Calculations on a 2D slab of SiBiTe3 [P-31m, No. 162] (2-layer) with HSEsol yield a calculated Eg^dir of 1.765 eV. Experimentally, bulk SiBiTe3 (R-3) has a band gap of 0.25 eV (infrared absorption edge).
Calculations on the (11-20) surface of NiAs-type AlP [P63/mmc] (10.7 Å film) with GGA-PBEsol yield a surface energy σ of 1.01 J m-2.
With HSE, we obtain for a Ga_Ge center (site 2 of 2) in Ge2Si3C3 [Pm, No. 6] (on 1 of 8 sublattice sites) a substitution energy of -1.42 eV.
With PET-OMat-S (machine-learned potential), we obtain for vanadium incorporated on the Ta sublattice (next to 5 Ta and 3 W) in Ta4W3 [R-3m, No. 166] (on 1 of 16 sublattice sites) a substitution energy of 0.07 eV.
Calculations on BaMg2P2O8 [R-3, No. 148] with rMS-RPBEl (remark: doubtful: it includes the strain energy of another functional's geometry) yield a ΔEf of -2.62 eV atom⁻¹.
With mBEEF, we obtain for YAuSi [Pnma, No. 62] an electronic density of states near the Fermi level (within about 0.4 eV) of 0.336 states/eV per atom.
With HISS, we obtain for a (001) slab of Sc3GeTe2 [Fddd, No. 70] (18.0 Å thick film) a calculated bandgap energy of 0.00 eV.
Calculations on InAl5Sb6 [Pm, No. 6] with r²SCAN yield a calculated width of the largest electronic gap close to EF of 1.341 eV and a calculated energy gap between occupied and unoccupied states of 1.341 eV.
Calculations on a (11-20) slab of ZrMo2SiC4 [P3m1, No. 156] (3.4 Å thick film) with PET-OMat-S (machine-learned potential) yield a surface energy σ of 1.73 J m-2.
Calculations on a Pb_Ta center in TaAs (tantalum arsenide) [I41md, No. 109] (on 1 of 18 sublattice sites) with rev-vdW-DF2 yield a calculated energy gap between occupied and unoccupied states of 0.000 eV.
With mTASK, we obtain for a Re_Zn center (site 2 of 2) in Zn3V2O8 (zinc orthovanadate) [Cmce, No. 64] (on 1 of 6 sublattice sites) a total spin moment ms of the cell of 5 Bohr magnetons and a maximum local spin moment of 2.632 Bohr magnetons.
Calculations on a V_Nb[0] center in TaNb4Si3 [C2/c, No. 15] (32-atom supercell, referenced to the pure elements) with SevenNet-l3i5 (machine-learned potential) yield a defect formation energy of 2.65 eV.
Calculations on VMo5Ge2 [P-4m2, No. 115] with r²SCAN yield an electronic density of states near the Fermi level (within about 0.4 eV) of 0.494 states/eV per atom.
With HSE, we obtain for a Si_Al center (next to 6 Al, 6 Ni and 2 Pt) in PtNi2Al3 [Pmmm, No. 47] (on 1 of 12 sublattice sites) an electronic density of states near the Fermi level (within about 0.4 eV) of 0.282 states/eV per atom.
With MS-PBEl, we obtain for the (11-20) surface of W2Al [P-3m1] (13.3 Å film) an electronic density of states near the Fermi level (within about 0.2 eV) of 0.634 states/eV per atom.
Calculations on a (001) slab of BaY3Ru (roughly 13 angstroms thick, using the ordered phase's crystallographic axes, outermost barium atoms replaced by strontium) with HSE yield a calculated bandgap energy of 0.00 eV.